First-principles data

At the GGA-PBEsol level, Ca2Pd3Ga (R-3m) shows a c33 of 177.8 GPa, a c44 of 24.25 GPa, an isotropic Poisson ratio (VRH) of 0.324, a longitudinal wave velocity of the polycrystalline aggregate of 4.613 km/s, a polycrystalline transverse sound velocity of 2.353 km/s and a Debye temperature (elastic) of 297.8 K.

At the LDA level, an ultrathin sheet of ordered Hf0.25Zr0.25Ti0.5Se2 (-0.5% uniaxial strain in its plane, at right angles to a shortest lattice vector) shows a calculated bandgap energy of 0.00 eV.

According to GGA-PBEsol, SrGe3Te4 (Pm) (remark: without LO-TO splitting) has a top zone-centre optical mode of 181 cm^-1.

According to rVV10, C6H4BrNO3 (P21/c) (at 1 GPa) has a cell volume per atom of 11.0 Å^3/atom. Experiment gives C6H4BrNO3 (P21/c) at ambient pressure a volume of 12.58 Å³/atom (293 K, diffraction).

According to rVV10, C10H8ClP3 (P-1) has a reciprocal of the direction-averaged inverse hole effective mass of 1.848 mₑ.

At the HSE06@PBE level, SnGe2SeTe2 (Cm) (+1.5% uniaxial strain along [010]) shows a calculated Eg^dir of 0.734 eV.

According to r²SCAN, B2 VRu (Pm-3m) has a c44 of 103.8 GPa, an isotropic Poisson ratio (VRH) of 0.356, a longitudinal wave velocity of the polycrystalline aggregate of 6.414 km/s, a polycrystalline transverse sound velocity of 3.033 km/s and a Debye temperature (elastic) of 428.2 K.

According to r2SCAN+rVV10, CoSc2O (R-3m) (-3% uniaxial strain along [0001], other dimensions held) has a density of states N(E) averaged over approximately EF ± 0.2 eV of 0.638 states/eV per atom, an average band velocity magnitude at EF of 3.318 10⁵ m/s, a strain-induced change in total energy of 10.11 meV atom⁻¹ and a tension-positive uniaxial stress of -8.341 GPa.

At the GGA-PBEsol level, RbSrCl3 (P4/mbm) shows an E_f of -2.32 eV/atom.

At the v2-sregTM level, cerium disilicide (I41/amd) shows a density of states N(E) averaged over approximately EF ± 0.2 eV of 1.503 states/eV per atom.

At the GGA-PBEsol level, Fe5Ni4Si3 (Imm2) (Imm2 order with 67% unlike pairs) shows a cell volume per atom of 10.8 Å^3/atom.

According to PBEsol+DMFT, CaFeIrGe2 (I-4m2) has a max. long-lived d moment (PM state) of 1.359 μ_B, a maximum instantaneous local moment of a d shell of 2.105 μ_B and a quasiparticle mass enhancement of 2.357.

At the SevenNet-l3i5 (machine-learned potential) level, Na2MnI6 (Fm-3m) shows a cell volume per atom of 37.6 Å^3/atom.

According to r²SCAN, BaMgZn2 (R3m) (+1% uniaxial strain along [0001]) has a density of states N(E) averaged over approximately EF ± 0.2 eV of 0.701 states/eV per atom, an average band velocity magnitude at EF of 4.169 10⁵ m/s, a strain-induced change in total energy of 0.422 meV atom⁻¹ and a tension-positive uniaxial stress of 0.457 GPa.

At the r2SCAN+SOC level, ordered Sc4Pt2CuZn0.5Cd0.5 (P2/m) (-2.4% biaxial strain in the (001) plane) shows a density of states N(E) averaged over approximately EF ± 0.4 eV of 0.560 states/eV per atom.

According to GGA-PBEsol, ZrMnGe (P-62m) (spins up-up-down) has a mean nearest-neighbour distance of 2.588 Å.

At the HSEsol level, Pd2Ni3In2 (C2/m) (+3% shear strain between [100] and [010]) shows a density of states N(E) averaged over approximately EF ± 0.2 eV of 0.377 states/eV per atom, a strain-induced change in total energy of 2.422 meV atom⁻¹ and a shear stress of 1.952 GPa.

According to GGA-PBEsol, 4H-silicon carbide (P63mc) has a calculated bandgap energy of 2.11 eV. Experimentally, it has a band gap of 3.2 eV (4H, indirect).

At the r²SCAN level, AuSnBi (F-43m) (remark: doubtful: it includes the strain energy of another functional's geometry) shows an E_f of 0.02 eV/atom.

According to r²SCAN, Al6Si5 (R-3c) has a c13 of 43.54 GPa, a c33 of 178.8 GPa, a c44 of 45.02 GPa, an isotropic Poisson ratio (VRH) of 0.244, a longitudinal wave velocity of the polycrystalline aggregate of 7.932 km/s and a polycrystalline transverse sound velocity of 4.615 km/s.

At the M06-2X level, Cs2SeS2 (Cmc21) (-1% uniaxial strain along [001]) shows a calculated Eg^dir of 4.450 eV.

At the GGA-PBEsol level, hcp nickel (P63/mmc) shows a cell volume per atom of 10.4 Å^3/atom. Measurements on Ni (Fm-3m) find a volume of 10.94 Å³/atom (293 K, diffraction).

According to r²SCAN, CsLiAgF6 (P-31c) has a cell volume per atom of 17.6 Å^3/atom.

At the PET-OMat-S (machine-learned potential) level, Y2Pt10Zn3Ga (Amm2) shows a lowest zone-centre optic mode frequency (negative when imaginary) of 66.95 cm^-1.